First-principles data

PBEsol predicts that the Ir-Cu-Cd-Al compound IrCuCd4Al2 in R3m has a density of states within about 0.2 eV of the Fermi level of 0.375 states/eV per atom. PBE predicts that the Ni-Cu-Zn compound NiCu4Zn5 in P4/mmm (+0.8% isotropic strain within the (001) plane) has a density of states within about 0.2 eV of the Fermi level of 0.339 states/eV per atom and a mean in-plane stress, positive in tension of 0.712 GPa. revTPSS predicts that ZrMoN2 (zirconium molybdenum nitride) in P4/mmm has a density of states within about 0.2 eV of the Fermi level of 0.644 states/eV per atom and a mean Fermi velocity of 5.014 10⁵ m/s. PBE predicts that RhCo2Ni in Pmm2 (-1.2% uniaxial strain along [010]) has a density of states within about 0.2 eV of the Fermi level of 1.017 states/eV per atom, a spin polarisation near the Fermi level of -40.72 %, a largest spin moment on one atom of 1.828 μB, an energy relative to the unstrained cell of 1.822 meV/atom and a uniaxial stress, positive in tension of -3.870 GPa. rSCAN gives ordered TaSi0.5Ge0.5 in Pmmm a density of states within about 0.2 eV of the Fermi level of 0.408 states/eV per atom and a mean Fermi velocity of 8.133 10⁵ m/s. rev-vdW-DF2 predicts that the Li-Ag-In compound Li2AgIn in F-43m has a density of states within about 0.2 eV of the Fermi level of 0.326 states/eV per atom, a mean Fermi velocity of 10.32 10⁵ m/s, a shear modulus (Hill average) of 18.58 GPa, a Young's modulus (Hill average) of 49.03 GPa, an elastic constant C11 of 53.51 GPa and an elastic constant C12 of 41.09 GPa. r²SCAN predicts that hcp Ta in P63/mmc has a density of states within about 0.2 eV of the Fermi level of 1.228 states/eV per atom, a mean Fermi velocity of 4.881 10⁵ m/s and an energy relative to the bcc structure of 296.9 meV/atom. rVV10 predicts that CdSnS2 (cadmium tin sulfide) in P4mm (remark: doubtful) has a density of states within about 0.2 eV of the Fermi level of 0.107 states/eV per atom. PBE predicts that the Al-Nb-Ru compound AlNbRu2 in P4/mmm has a density of states within about 0.2 eV of the Fermi level of 0.312 states/eV per atom, a mean Fermi velocity of 4.394 10⁵ m/s, a shear modulus (Hill average) of 108.2 GPa, a Young's modulus (Hill average) of 279.1 GPa, an elastic constant C11 of 359.7 GPa and an elastic constant C12 of 151.0 GPa. PBE gives Ti2NiSi (titanium nickel silicide) in I-4m2 (in the unit cell of Mn2NiSi) a density of states within about 0.2 eV of the Fermi level of 0.687 states/eV per atom, a mean Fermi velocity of 2.335 10⁵ m/s and a largest spin moment on one atom of 0.000 μB. r²SCAN predicts that L21 InMnNi2 has a density of states within about 0.2 eV of the Fermi level of 0.704 states/eV per atom, a mean Fermi velocity of 4.501 10⁵ m/s, a spin polarisation near the Fermi level of -51.13 % and a largest spin moment on one atom of 3.905 μB. As measured, InMnNi2 (Fm-3m) has an ordered moment of 3.7 μB (for Mn, 15 K, XMCD). PBE predicts that the Ru-Ir-Cu-Al compound Ru2IrCuAl4 in Pmmm (under biaxial strain of +2.25% in the (100) plane, other dimensions fixed) has a density of states within about 0.2 eV of the Fermi level of 0.291 states/eV per atom and a mean in-plane stress, positive in tension of 8.533 GPa. r²SCAN gives InAlSb2 in R-3m a density of states within about 0.2 eV of the Fermi level of 0.565 states/eV per atom and a mean Fermi velocity of 7.789 10⁵ m/s. PW91 gives the Ru-Al compound Ru2Al3 in P6_3/mmc a density of states within about 0.2 eV of the Fermi level of 0.496 states/eV per atom. LDA predicts that CGe3 in P2/m (under biaxial strain of +2.4% in the (001) plane, other dimensions fixed) has a density of states within about 0.2 eV of the Fermi level of 0.145 states/eV per atom. PBE predicts that SnNb2S6 (tin niobium sulfide) in P-3m1 has a density of states within about 0.2 eV of the Fermi level of 0.466 states/eV per atom. LDA (VWN) gives the Ru-Ni-Al compound RuNiAl3 in I4mm (+2% isotropic strain within the (110) plane) a density of states within about 0.2 eV of the Fermi level of 0.312 states/eV per atom. revPBE predicts that BiPbSbSn in R3m (in the unit cell of PbSnAsBi) has a density of states within about 0.2 eV of the Fermi level of 0.535 states/eV per atom and a mean Fermi velocity of 5.606 10⁵ m/s. r²SCAN gives the In-Sn compound InSn in P6_3/mmc a density of states within about 0.2 eV of the Fermi level of 0.519 states/eV per atom. PBE+D3(BJ) gives MoReS3Se in P3m1 (-1% isotropic strain within the (0001) plane) a density of states within about 0.2 eV of the Fermi level of 0.362 states/eV per atom, an energy relative to the unstrained cell of 2.028 meV/atom and a mean in-plane stress, positive in tension of -1.934 GPa. vdW-DF-cx gives BaMnGe (barium manganese germanide) in P4/nmm a density of states within about 0.2 eV of the Fermi level of 0.476 states/eV per atom and a largest spin moment on one atom of 3.622 μB. In the lab, it shows an ordered moment of 3.7 μB (powder, for Mn, neutron diffraction). PBEsol gives Cl6Cs2GeHg in Amm2 (-0.75% axial strain in the [001] direction) a density of states within about 0.2 eV of the Fermi level of 0.051 states/eV per atom, an energy relative to the unstrained cell of 0.118 meV/atom and a uniaxial stress, positive in tension of -0.174 GPa. PBEsol predicts that TaNb3CrN5 (tantalum niobium chromium nitride) in R3m (external pressure of 4 GPa) has a density of states within about 0.2 eV of the Fermi level of 0.456 states/eV per atom, a spin polarisation near the Fermi level of 2.74 % and a largest spin moment on one atom of 1.729 μB. PBE predicts that ordered Ga0.5Al0.5P0.5Sb0.5 in R3m (in the unit cell of GaAlAsSb) has a density of states within about 0.2 eV of the Fermi level of 0.049 states/eV per atom.